First-principles data

zinc-blende Si$_{0.5}$Ge$_{0.5}$
functional: GLLB-SC
electron effective mass m*: 0.27 m0

monoclinic PtS$_{4}$Zr in P2/m, uniaxially strained by +1.5% along [010]
functional: PBE+D3(BJ)
electron effective mass m*: 0.45 m0

monoclinic CLi$_{4}$S$_{6}$Si in C2
functional: PBE
electron effective mass m*: 1.20 m0

BaPbHf2O6 in P4/mmm
functional: r2SCAN
electron effective mass m*: 0.68 m0

GaAl2As3 in I-4m2, +1% uniaxial strain along [001]
functional: PBEsol
electron effective mass m*: 0.09 m0

trigonal BN$_{2}$Sc in P3m1
functional: PBEsol
remark: doubtful
electron effective mass m*: 0.94 m0

Pb5SSe2Te2 in R3m, +1.2% biaxial strain in the (0001) plane
functional: optB88-vdW
electron effective mass m*: 0.14 m0

cubic ordered Ba$_{0.5}$Sr$_{0.5}$HfO$_{3}$ in Fm$\bar{3}$m
functional: PBEsol
electron effective mass m*: 0.46 m0

rhombohedral OZn in R$\bar{3}$m, fixed NiO cell
functional: PBE
electron effective mass m*: 0.21 m0
experiment: unstrained OZn (P63mc): electron mass 0.3 m_e

monoclinic ordered Mg$_{0.625}$Zn$_{0.375}$S$_{0.5}$Se$_{0.5}$ in Cm
functional: PBEsol
electron effective mass m*: 0.19 m0

YSc2InN4 in I-4m2
functional: LDA
electron effective mass m*: 0.27 m0

trigonal Al$_{3}$La$_{2}$O$_{9}$Y in P$\bar{3}$m1, +1.6% [11$\bar{2}$0] uniaxial strain, lateral dimensions fixed
functional: r2SCAN
electron effective mass m*: 0.54 m0

In3Ga2P4As in R3m, at 8 GPa
functional: PBEsol
electron effective mass m*: 0.11 m0

orthorhombic Cd$_{2}$Te$_{3}$Zn in Imm2
functional: PBEsol
electron effective mass m*: 0.06 m0

Ca2Bi2Se5 in P-3m1
functional: LDA
electron effective mass m*: 0.17 m0

tetragonal Hf$_{2}$O$_{6}$PbSr in I$\bar{4}$2m
functional: vdW-DF2
remark: doubtful
electron effective mass m*: 0.48 m0

SrSnTi2O6 in P4/mmm
functional: PBE
electron effective mass m*: 0.62 m0

hexagonal SSeW in P$\bar{6}$m2
functional: LDA
electron effective mass m*: 0.56 m0

Cd3ZnSSe3 in Cm, +3% biaxial strain in the (001) plane
functional: PBEsol
electron effective mass m*: 0.07 m0

Pb2ZrGeO6 in Amm2, on the lattice of Pb2ZrSnO6
functional: PBEsol
electron effective mass m*: 0.48 m0

Cd2SSe in P3m1, +2.25% biaxial strain in the (11-20) plane
functional: PBEsol
electron effective mass m*: 0.07 m0

Y5ScTa2O14 in C2/m
functional: mBJ
remark: doubtful
electron effective mass m*: 3.51 m0

cubic ClCsO$_{4}$, +1% [110] uniaxial strain, lateral dimensions fixed
functional: PBE+D3(BJ)
electron effective mass m*: 0.57 m0

trigonal Br$_{3}$CuLi$_{2}$ in P$\bar{3}$m1
functional: AM05
electron effective mass m*: 0.30 m0

monoclinic ordered ScGa$_{0.5}$Al$_{0.5}$S$_{3}$ in Cm
functional: mBJ
electron effective mass m*: 0.59 m0

Ba2ZrPbO6 in P4/mmm
functional: LDA
electron effective mass m*: 0.31 m0

trigonal MoTe$_{6}$W$_{2}$ in P3m1
functional: rVV10
remark: doubtful
electron effective mass m*: 0.88 m0

trigonal PbS$_{2}$Zn in P3m1
functional: revPBE
electron effective mass m*: 0.46 m0

3C-SiC in F-43m
functional: vdW-DF-cx
remark: doubtful: the result may have an error that comes from the set-up or the analysis
electron effective mass m*: 0.29 m0
experiment: electron mass 0.31 m_e (zincblende)

orthorhombic ordered W$_{0.75}$Mo$_{0.25}$O$_{3}$ in Amm2, uniaxially strained by +1.2% along [010]
functional: PBE
remark: doubtful
electron effective mass m*: 0.24 m0

ordered Mo$_{0.25}$W$_{0.75}$Te$_{2}$, 2D form
functional: LAK
electron effective mass m*: 0.34 m0

cubic Hf3N4 in I-43d, +2% biaxial strain in the (111) plane
functional: RPBE
electron effective mass m*: 0.42 m0